Calculations on TlGe$_3$SbTe$_5$ in R3m (start: r²SCAN) with GW (G0W0@r²SCAN) yield a calculated band gap of 0.68 eV. With r²SCAN+rVV10, we obtain for In$_4$SnTe$_7$ in Pmn2$_1$ a density of 5.38 g/cm³, an energy above competing phases of 37 meV/atom and a cohesive energy of 2.97 eV/atom. With RPBE, we obtain for B35 CoSn(10$\bar{1}$0) surface (spin-unpolarized) a surface energy of 1.07 J/m². Calculations on Rb$_2$CrF$_8$ in Pnma with r²SCAN+rVV10 yield a bulk modulus of 30 GPa. With DFT-r2SCAN, we obtain for Y$_3$AgGa$_3$ in C2/m a bulk modulus of 76 GPa. Calculations on a scandium-for-hafnium substitution in HfTaN$_3$ in Pnma with r²SCAN, against HSE06's band edges yield a defect's donor level, below the conduction-band bottom of 0.51 eV, a defect's acceptor level, above the valence-band top of 0.01 eV and a defect's deepest level, from the nearer band edge of 0.01 eV. With DFT-HSE06, we obtain for magnesium zirconium trioxide in R$\bar{3}$ a formation energy of -3.21 eV per atom. Calculations on Pt$_5$HgP in P4/mmm with DFT-r2SCAN yield a density of 18.00 g/cm³, an energy above competing phases of -5 meV/atom, a cohesive energy of 4.86 eV/atom and a states at Fermi level of 0.39 per eV per atom. Calculations on fresnoite (Ba$_2$TiSi$_2$O$_8$) with a search for surface states (r²SCAN) (remark: may differ on a face or cut of like energy; a learned potential puts a cut that couldn't be used 0.42 J/m² lower) yield a calculated semilocal surface band gap of 2.78 eV. Calculations on TmSbO$_4$ in P$\bar{1}$ with DFT-r2SCAN yield a formation energy of -2.68 eV per atom. With DFT-r2SCAN, we obtain for Ca$_3$MoO$_6$(11$\bar{3}$) surface in P2$_1$/c a surface energy of 1.06 J/m². Calculations on orthorhombic calcium titanium trioxide(001) surface with DFT-r2SCAN yield an adsorption energy of O by the try's functional of 2.91 eV. Calculations on NaInBr4 in P212121 with DFT-r2SCAN yield a magnetic moment of 0.00 μB per atom. With DFT-HSE06, we obtain for Ge2As2O7 in P-1 a calculated least direct gap of 5.45 eV, a calculated band gap with spin-orbit coupling of 5.43 eV, a density of 3.38 g/cm³ and an energy above competing phases of 40 meV/atom. With DFT-PBEsol, we obtain for Ni$_7$PdSi$_8$(20$\bar{1}$) surface in P$\bar{1}$ (spin-unpolarized) a work function of 4.70 eV. With DFT-HSE06, we obtain for Ba3GeO in Pnma a calculated least direct gap of 0.58 eV. When it is measured, the optical gap is 0.58 eV (at an unstated temperature, by diffuse reflectance, on a polycrystal).